DFT results

| compound | space group | case | theory | remark | result | experiment |
|---|---|---|---|---|---|---|
| yttrium ruthenium boride (YRu3B2) | Cmmm, orthorhombic | zirconium on the yttrium site (Zr_Y), -1.6% (10-10) epitaxial strain, dopant fraction 1/6 | PET-OMAD-S (machine-learned potential) | - | substitution energy 0.09 eV | - |
| gray tin (tin) | - | - | GGA-PBEsol | - | DOS within ~0.4 eV of E_F 0.090 states/eV per atom | - |
| MgCdZnO3 | P3m1 | (11-20) surface, 6.6 Å film | GGA-PBEsol | - | electron affinity 4.35 eV | - |
| ZrTaNbMo3C6 | Pm, monoclinic | - | rSCAN | - | DOS within ~0.4 eV of E_F 0.400 states/eV per atom | - |
| W-Ta compound W2Ta | P-3m1, trigonal | (10-10) slab, 3.9 Å thin film | r²SCAN | - | work function φ 4.36 eV | - |
| tin zirconium oxide (SnZrO4) | - | two-dimensional crystal | optB88-vdW | - | ionization potential 8.17 eV | - |
| Ti-Cu compound TiCu2 | Cmcm, orthorhombic | (0 0 1) slab, 8.7 Å thin film | GGA-PBEsol | - | work function φ 4.62 eV | - |
| ScSbGe2Se5 | P3m1, trigonal | - | r²SCAN | doubtful: it includes the strain energy of another functional's geometry | formation energy per atom -0.66 eV per atom | - |
| α-calcium hydride | - | neutral hydrogen vacancy defect (Vac_H) (11-fold site), H-rich environment, 48 atoms per supercell | SevenNet-l3i5 (machine-learned potential) | - | formation energy E_f 0.72 eV | - |
| Li-Ru-Zn compound LiRuZn2 | Fm-3m, cubic | neutral ruthenium on the lithium site (Ru_Li), supercell size: 32 atoms | r²SCAN | - | mean outward NN displacement Δr around the defect -0.002 angstrom; largest displacement of a host atom 0.040 angstrom | - |
| FeSi-type RuGe(0 0 1) surface | - | 7.2 Å thin film | LDA | doubtful: it includes the strain energy of another functional's geometry | specific surface energy 2.05 J m-2 | - |
| MnNiF4 | Cmmm | neutral Mn-on-Ni antisite, 24-atom cell | GGA-PBEsol | - | mean outward NN displacement Δr around the defect 0.065 angstrom; largest displacement of a host atom 0.086 angstrom | - |
| B1 titanium carbide | - | molybdenum on the titanium site (Mo_Ti), 1 of 16 replaced | PET-OMat-S (machine-learned potential) | - | substitution energy 1.02 eV | - |
| CaIn2Si2 | P2 | Ge substituting for Si (5-fold site), 1 in 12 | SevenNet-l3i5 (machine-learned potential) | - | substitution energy -0.60 eV | - |
| 4H-SiC | P63mc | Al substituting for Si (site 2 of 2), 1 in 16 | r²SCAN | - | substitution energy 1.69 eV | - |
| ZrTa7C8 | P2/m | N substituting for C (site 1 of 4), 6.25% N | GGA-PBEsol | - | DOS within ~0.4 eV of E_F 0.296 states/eV per atom | - |
| cuprostibite (dicopper antimonide) | - | (1 0 0) slab, 9.9 Å thin film | vdW-DF2 | doubtful: it includes the strain energy of another functional's geometry | specific surface energy 0.57 J m-2 | - |
| In3GaPSb3 | Amm2, orthorhombic | neutral gallium vacancy defect (Vac_Ga), 32 atoms per supercell, pure elements as reference | GGA-PBEsol | doubtful | formation energy E_f 1.76 eV | - |
| AlBSb2 | P-4m2, tetragonal | - | GGA-PBEsol | doubtful: the cell and its end members may not have kept one structure | E_mix (ref. BSb and AlSb, both F-43m) 185.0 meV per atom | - |
| GeSi2N4(0 1 0) surface | P21/m, monoclinic | 4.4 Å thin film | GGA-PBEsol | - | ionization potential 5.95 eV | - |
| Ti-Mo-Ni compound TiMoNi4 | C2/m, monoclinic | - | r²SCAN | - | DOS within ~0.2 eV of E_F 0.623 states/eV per atom | - |
| scheelite-type lead tungstate | I41/a, tetragonal | - | PET-OMat-S (machine-learned potential) | - | atomic volume 15.8 A^3/atom | volume = 14.99 Å³/atom (290 K, diffraction) |
| cubic rhenium trioxide | - | - | r²SCAN | - | lattice parameter along the a axis 3.765 angstrom | a = 3.734 Å (simple cubic) |
| WMoTeSe3 | Cm, monoclinic | neutral interstitial oxygen atom (O_i), supercell size: 24 atoms | rVV10 | - | largest displacement of a host atom 1.229 angstrom | - |